{"formula": "(100)-oriented InLi₂SbSe₄ surface", "sg": "I4̄m2, tetragonal", "case": "slab thickness = 5.6 Å", "xc": "DFT (LDA)", "EA [eV]": 4.33}
{"formula": "(001)-oriented MnSbSe₂Br surface", "sg": "Pnma, orthorhombic", "case": "slab thickness = 12.7 Å", "xc": "DFT-HSE06", "remark": "not the ground state", "EA [eV]": 4.15}
{"formula": "Th₂S₂SeH₂", "sg": "R3̄m, rhombohedral", "case": "two-dimensional structure, thickness of 2 layers", "xc": "optB86b-vdW", "EA [eV]": 4.64}
{"formula": "GaHgTeI", "case": "Ge_Ga defect in a sheet, 1/9 substitution", "xc": "HISS", "remark": "doubtful", "EA [eV]": 4.27}
{"formula": "(110)-oriented Ba₂PN₃ surface", "sg": "Cmcm, orthorhombic", "case": "slab thickness = 10.9 Å", "xc": "vdW-DF-cx", "EA [eV]": 1.85}
{"formula": "indium antimonide (InSb)", "sg": "P4₂/mnm, tetragonal", "case": "(101) surface plane, slab thickness = 12.0 Å", "experiment": "InSb (F-43m): electron affinity 4.59 eV", "xc": "DFT-HSE06", "EA [eV]": 3.85}
{"formula": "(010)-oriented BiCuO₂ surface", "sg": "C2/m, monoclinic", "case": "slab thickness = 9.0 Å", "xc": "DFT-HSE06", "EA [eV]": 2.91}
{"formula": "PtSn₂S₅Se", "case": "neutral V_Sn defect (next to 5 S and 1 Se) in a sheet, 27-atom supercell", "xc": "DFT-r2SCAN", "remark": "doubtful", "EA [eV]": 5.70}